{"compound": "fcc Ru", "method": "PBEsol", "mean atomic volume [A^3/atom]": 13.4, "observed": "Ru (P63/mmc): volume = 13.57 Å³/atom (diffraction)"}
{"compound": "ordered SnS0.5Se0.5", "space_group": "#123", "system": "-1.6% uniaxial strain along [100]", "method": "SevenNet-0 (machine-learned potential)", "mean atomic volume [A^3/atom]": 26.3}
{"compound": "In3GaTeSe3", "space_group": "#156", "method": "PET-OMAD-S+D3(BJ) (machine-learned potential)", "mean atomic volume [A^3/atom]": 27.5}
{"compound": "Ag", "space_group": "Im-3m", "method": "r2SCAN", "mean atomic volume [A^3/atom]": 17.4, "observed": "Ag (Fm-3m): volume = 17.05 Å³/atom (293 K, diffraction)"}